DFT results

[hybrid DFT (HSE06)] triclinic FrCoF4 in P-1, no. 2: theoretical VBM–CBM gap = 4.09 eV
[hybrid DFT (HSE06)] Nd4O4Se3 in Amm2 (remark: 4f levels left out): theoretical VBM–CBM gap = 2.20 eV [lab value: band gap = 1.9 eV (powder, diffuse reflectance)]
[hybrid DFT (HSE06)] triclinic C9H6AuClN3PS3 in P-1, no. 2: theoretical VBM–CBM gap = 4.02 eV
[hybrid DFT (HSE06)] K4IBr3 in Cmmm: theoretical VBM–CBM gap = 5.10 eV
[DFT (r2SCAN)] tetragonal Li2Mg3Ir2Al in P-4m2, no. 115: theoretical VBM–CBM gap = 0.00 eV
[hybrid DFT (HSE06)] Ag5BiSe4 in C2/m: theoretical VBM–CBM gap = 0.39 eV
[r2SCAN+rVV10] trigonal Rb6O2Se in P31m, no. 157: theoretical VBM–CBM gap = 1.60 eV
[r2SCAN+rVV10] monoclinic CeHg3Se2F6 in C2/m, no. 12: theoretical VBM–CBM gap = 1.45 eV